First-principles data

| Formula | Space group | Case | Method | Remark | Result | observed |
|---|---|---|---|---|---|---|
| hexagonal Gd2O3 | - | - | DSH | - | maximum local spin moment 6.927 Bohr magnetons | - |
| Ti3Mn3O | P-31m | 2 + 2 superlattice | hybrid DFT (HSE06) | - | maximum local spin moment 3.756 Bohr magnetons | - |
| CoF2 | P42/mnm | - | DFT (PBEsol) | - | maximum local spin moment 2.682 Bohr magnetons | ordered moment = 2.57 μB (for Co, at a low temperature) |
| CsMnBr3 (cesium manganese bromide) | P63/mmc | - | hybrid DFT (HSE06) | not the ground state | maximum local spin moment 4.657 Bohr magnetons | ordered moment = 3.5 μB (CsNiCl3 type, for Mn, 4.5 K) |
| Au2NiRhO4 (gold nickel rhodium oxide) | R-3m | superlattice, 1/1 stacking | DFT (r2SCAN) | doubtful: two programs disagree under PBEsol | maximum local spin moment 1.191 Bohr magnetons | - |
| CeCuSi (cerium copper silicide) | P63/mmc | - | DFT (LDA) | - | maximum local spin moment 0.524 Bohr magnetons | ordered moment = 1.25 μB (polycrystal, for Ce, 2.5 K, neutron powder diffraction) |
| Cs2MnCdBr6 (cesium manganese cadmium bromide) | P-6m2 | superlattice, 2/2 stacking | DFT (PBEsol) | not the ground state | maximum local spin moment 4.373 Bohr magnetons; arithmetic mean of the Voigt and Reuss shear moduli 4.12 GPa; VRH-averaged elastic modulus E 11.28 GPa; Hill-averaged Poisson ratio 0.368 | - |
| Ca2Eu2As2O | Cmm2 | 2 + 2 superlattice | HSE12s | - | maximum local spin moment 6.945 Bohr magnetons | - |
| Na2ZnFeF6 (sodium zinc iron fluoride) | Amm2 | superlattice, 2/2 stacking | DFT (r2SCAN) | - | maximum local spin moment 3.606 Bohr magnetons | - |
| KGdS2 (potassium gadolinium sulfide) | R-3m | - | hybrid DFT (HSE06) | - | maximum local spin moment 6.864 Bohr magnetons | - |
| CsTbS2 | R-3m | - | PBEsol+D3 | - | maximum local spin moment 6.059 Bohr magnetons | - |
| Rb2MnBr2Cl2 | Cmm2 | 2 + 2 superlattice | hybrid DFT (HSE06) | not the ground state | maximum local spin moment 4.589 Bohr magnetons | - |